Computed values

Task: estimate the GGA-PBEsol result for Ga5AlN2As4 (space group P3m1).
Answer: volume 18.8 Å^3/atom

Task: estimate the SevenNet-0 (machine-learned potential) result for Sc$_4$TeS$_2$ (space group Cmcm) (+0.5% biaxial strain in the (010) plane).
Answer: volume 20.5 Å^3/atom

Q: What does MACE-MPA-0 (machine-learned potential) give for Nb$_5$Co$_2$ (space group I4/mmm)?
A: The volume is 16.0 Å^3/atom.

Task: estimate the rVV10 result for WMo$_2$NbSe$_8$ (space group P3m1).
Answer: volume 21.7 Å^3/atom

Task: estimate the r²SCAN result for BaMo$_2$O$_4$ (space group I4$_1$/amd).
Answer: volume 14.4 Å^3/atom

Q: What does AM05 give for Nb$_7$Si (space group I4/mmm)?
A: The volume is 16.9 Å^3/atom.

Task: estimate the r²SCAN result for K$_2$AgCl (space group Cmcm).
Answer: volume 33.9 Å^3/atom

Q: What does GGA-PBEsol give for V$_5$Ir (space group Cmmm) (at 4 GPa)?
A: The volume is 12.8 Å^3/atom.

Task: estimate the HSE result for ordered Mg$_{0.25}$Hg$_{0.5}$Zn$_{0.25}$Te (space group Pmm2).
Answer: volume 33.2 Å^3/atom

Q: What does GGA-PBEsol give for CuHg$_2$AlSe$_4$ (space group Cm)?
A: The volume is 24.9 Å^3/atom.

Task: estimate the GGA-PBEsol result for La$_2$FeCoO$_6$ (space group R-3) (-2.25% uniaxial strain along [0001]).
Answer: volume 11.0 Å^3/atom

Q: What does GGA-PBEsol give for AgNi$_8$In$_3$ (space group R3m)?
A: The volume is 13.1 Å^3/atom.

Task: estimate the GGA-PBEsol result for ordered CdS$_{0.5}$Te$_{0.5}$ (space group R3m) (R3m order with 50% unlike pairs).
Answer: volume 29.3 Å^3/atom

Q: What does HSE give for HfV$_3$C$_3$Si (space group R3m)?
A: The volume is 11.0 Å^3/atom.

Task: estimate the r2SCAN+SOC result for NbTaInC (space group P-3m1).
Answer: volume 15.7 Å^3/atom

Task: estimate the r²SCAN result for ZnRhSi$_2$ (space group P4/nmm).
Answer: volume 14.5 Å^3/atom

Task: estimate the rVV10 result for Sr$_2$Pd$_4$As$_3$Pb (space group P-4m2).
Answer: volume 22.2 Å^3/atom

Task: estimate the SevenNet-l3i5 (machine-learned potential) result for ordered Ba$_3$Si$_{0.5}$Ge$_{0.5}$O (space group P4/mmm).
Answer: volume 32.4 Å^3/atom

Task: estimate the r2SCAN+D3(BJ)-ATM result for C5H4N2O2 (space group P21/m) (-3% uniaxial strain along [010]).
Answer: volume 9.3 Å^3/atom
Measurements on unstrained C5H4N2O2 (P21/m) find a volume of 10.17 Å³/atom (293 K, diffraction).

Q: What does GGA-PBEsol give for ordered PbSnS$_{0.5}$Te$_{1.5}$ (space group P4mm)?
A: The volume is 30.9 Å^3/atom.

Q: What does GGA-PBEsol give for ordered AgTaSe$_{2.5}$S$_{0.5}$ (space group Cm)?
A: The volume is 20.2 Å^3/atom.

Task: estimate the r²SCAN result for Cu$_2$ZnTiSe$_4$ (space group I-42m).
Answer: volume 22.0 Å^3/atom

Q: What does optPBE-vdW give for Co$_3$Zn$_2$Ge (space group P-3m1)?
A: The volume is 11.9 Å^3/atom.

Q: What does r²SCAN give for MgNi$_2$Te$_3$ (space group P6$_3$22) (+1.6% biaxial strain in the (0001) plane)?
A: The volume is 21.2 Å^3/atom.

Q: What does optB88-vdW give for ZrPdAuPb (space group F-43m)?
A: The volume is 20.1 Å^3/atom.

Task: estimate the r²SCAN result for Ti$_6$AgAu (space group Pm-3).
Answer: volume 16.6 Å^3/atom

Task: estimate the PET-OMAD-S (machine-learned potential) result for V$_2$Ir$_3$Zn (space group P4/mmm).
Answer: volume 13.5 Å^3/atom

Q: What does LDA give for Li$_7$Ni$_2$ (space group P-31m)?
A: The volume is 13.0 Å^3/atom.

Q: What does MACE-MPA-0 (machine-learned potential) give for MnAu$_2$Sn (space group Fm-3m)?
A: The volume is 18.9 Å^3/atom.

Task: estimate the GGA-PBEsol result for Cd2Ge2Sb3P (space group C2).
Answer: volume 28.5 Å^3/atom

Q: What does GGA-PBEsol give for Sr$_4$Au$_2$O (space group P2$_1$/m)?
A: The volume is 30.6 Å^3/atom.

Q: What does GGA-PBEsol give for Ru2Co5Ni (space group I4/mmm)?
A: The volume is 11.0 Å^3/atom.